First-principles data

Formula	Symmetry	System	Functional	Result	experiment
ordered Ta0.5Nb0.5C	P-6m2, No. 187	-	r2SCAN	enthalpy of formation -0.28 eV/atom	-
Li2O	Fm-3m, No. 225	-	PBEsol	me* 0.51 m₀	-
NaCl-type SrSe	-	-2.4% biaxial strain in the (001) plane	PBEsol	computed band-gap energy 1.94 eV	unstrained SrSe (NaCl type, Fm-3m): band gap 3.81 eV (single crystal, 2 K, indirect, X conduction band to Γ valence band)
ScAlN2	P3m1	-1.2% biaxial strain in the (0001) plane	PET-OMAD-S (machine-learned potential)	strain energy 2.587 meV atom⁻¹; average in-plane stress (tensile positive) -2.757 GPa	-
NaTlO2	R-3m, No. 166	-3% biaxial strain in the (0001) plane	PET-MAD-S 1.6 (machine-learned potential)	lattice thermal conductivity (κxx + κyy + κzz)/3 at 300 K 7.470 W/(m·K); κ_lat ⊥ c at 300 K 8.620 W/(m·K); phonon thermal conductivity along the c-axis at 300 K 5.170 W/(m·K); mean κ_lat of the monoisotopic crystal at T = 300 K 7.482 W/(m·K)	-
TiMo2	I4/mmm	-	r²SCAN+rVV10	V/N 15.7 Å³/atom	-
zinc-blende AlP	F-43m	-	PBEsol	ν_VRH 0.276; polycrystalline longitudinal sound velocity 7.934 km s⁻¹; aggregate shear-wave velocity VS 4.414 km s⁻¹; elastic-constant Debye temperature TD 534.9 K	Debye temperature 687 K (300 K)
Mg3PbSe4	P-43m, No. 215	-	PET-OMat-S+D3(BJ) (machine-learned potential)	G_VRH 2.53 GPa; isotropic Young's modulus in the Voigt–Reuss–Hill (VRH) scheme 7.43 GPa; second-order elastic constant C11 49.60 GPa; second-order elastic constant C12 38.08 GPa; second-order elastic constant C44 1.35 GPa; ν_VRH 0.470	-
Ti2VC3	I4/mmm	-	LDA	lowest optical-branch frequency at the BZ center (negative for an imaginary mode) 264.9 cm⁻¹	-
orthorhombic CuSe2	-	-	LDA	V/N 18.3 Å³/atom	volume 20.40 Å³/atom (diffraction)
Li2ZrN2	P-3m1, No. 164	-1% uniaxial strain along [11-20]	PBEsol	lattice parameter a 3.254 Å; lattice constant c 5.434 Å; crystallographic density Dx 4.462 g/cm3; mean NN distance 2.092 Å; minimum first-shell coordination distance d_min of N 2.058 Å; d_max from N to its first coordination shell 2.239 Å	unstrained Li2ZrN2 (P-3m1): a = 3.285, c = 5.461 Å (powder diffraction)
CaMgGe	F-43m	-	LDA	formation energy referenced to the Fm-3m phases of Mg2Ge and Ca2Ge -76.79 meV atom⁻¹	-
ZnTe	F-43m	-	optB86b-vdW	me* 0.08 m₀	electron mass 0.12 m_e (weighted average over directions)
Li8SeS3	Pm-3m	-	PBEsol	direction-averaged hole mass mh (harmonic mean) 0.656 m₀; G_VRH 31.71 GPa; isotropic Young's modulus in the Voigt–Reuss–Hill (VRH) scheme 75.31 GPa; maximum phonon frequency at Γ (simulation cell) 507.0 cm⁻¹; formation energy referenced to the Fm-3m phases of Li2S and Li2Se 5.031 meV atom⁻¹; ν_VRH 0.188	-
TiTaGe2	P4mm, No. 99	on the lattice of TiMoGe2	PBE	electronic DOS in a window of about ±0.2 eV centered on the Fermi energy 0.553 states/eV per atom; average vF 5.483 10⁵ m/s	-
GaAl2AsN4	I-42m, No. 121	-	PBEsol	crystallographic density Dx 4.451 g/cm3; mean NN distance 1.947 Å; lattice parameter a 4.566 Å; lattice constant c 9.114 Å; average distance from the As site to its 4 nearest neighbors 2.148 Å	-